DFT results

CsFe4KMnO9 (space group Cmcm) was studied in r2SCANh, where its computed minimum direct band gap equals 2.26 eV and its ρ_calc equals 4.65 g/cm³. Within HSE06+D3, Cl5HMo2O (space group Pm) is found to have a computed minimum direct band gap of 2.97 eV and a ρ_calc of 3.46 g/cm³. BiCs4IO3 (space group P3m1) was studied in r2SCANh, where its computed minimum direct band gap equals 4.17 eV, its ρ_calc equals 4.83 g/cm³ and its energy relative to competing phases equals 6 meV atom⁻¹. Within r2SCAN+U, LiMnPd2O4 (space group Cccm) is found to have a computed minimum direct band gap of 1.41 eV. Within HSE06, F4PdSr (space group I4/mcm) is found to have a computed minimum direct band gap of 3.61 eV. Within r2SCAN, B2O3 (space group R3) is found to have a computed minimum direct band gap of 7.19 eV. Within HSE06, AlNbO6Ra2 (space group Fm-3m) is found to have a computed minimum direct band gap of 4.50 eV. Ag2ZnI4 (space group I-42m) was studied in HSEsol, where its computed minimum direct band gap equals 3.12 eV, its ρ_calc equals 5.25 g/cm³ and its energy relative to competing phases equals -4 meV atom⁻¹. As measured, CuO2Sr (Cmcm) has a band gap of 1.42 eV (single crystal, 300 K, polarized absorption). CuO2Sr (space group P4_2/mmc) was studied in r2SCAN+rVV10, where its computed minimum direct band gap equals 1.01 eV. Na4Ni2O5 (space group C2) was studied in r2SCAN, where its computed minimum direct band gap equals 1.42 eV. Within HSE06, Mn4NaO8 (space group P4_2/m) is found to have a computed minimum direct band gap of 2.55 eV and a ρ_calc of 4.45 g/cm³. Within r2SCAN+U, CrO3V (space group P-1) is found to have a computed minimum direct band gap of 1.17 eV. GaO6V3 (space group P1) was studied in r2SCAN+U+rVV10, where its computed minimum direct band gap equals 0.99 eV. F8FeSb (space group Cmme) was studied in PBE, where its computed minimum direct band gap equals 1.77 eV. Within r2SCAN+U+rVV10, AuF8MnRb2 (space group C2/m) is found to have a computed minimum direct band gap of 2.26 eV. Within HSE06, BeK4P2 (space group R-3m) is found to have a computed minimum direct band gap of 1.86 eV. Within r2SCAN+rVV10, AgCsI4Mg (space group I222) is found to have a computed minimum direct band gap of 3.77 eV. Within HSE06, ClI2Li3 (space group I-4m2) is found to have a computed minimum direct band gap of 5.48 eV. Measurements on AlO4P (berlinite, hexagonal, P3121) find a density of 2.618 g/cm³ (X-ray). Within r2SCAN0, AlO4P (space group Cc) is found to have a computed minimum direct band gap of 8.64 eV, a ρ_calc of 2.16 g/cm³ and an energy relative to competing phases of 5 meV atom⁻¹. Cl4CrV (space group C2/c) was studied in PBE+U, where its computed minimum direct band gap equals 1.89 eV. Experiment gives CdTe (F-43m) a band gap of 1.5 eV (bulk). Within HSE06, CdTe (space group P-3m1) is found to have a computed minimum direct band gap of 1.59 eV. Within HSE06, AgBa2Bi2Li (space group P-6m2) is found to have a computed minimum direct band gap of 0.34 eV, a ρ_calc of 6.68 g/cm³ and an energy relative to competing phases of 0 meV atom⁻¹. Within HSE06, ErKTe2 (space group R-3m) (remark: 4f levels left out) is found to have a computed minimum direct band gap of 3.12 eV. BaF5Lu (space group P4/mmm) was studied in HSE06, where its computed minimum direct band gap equals 8.75 eV.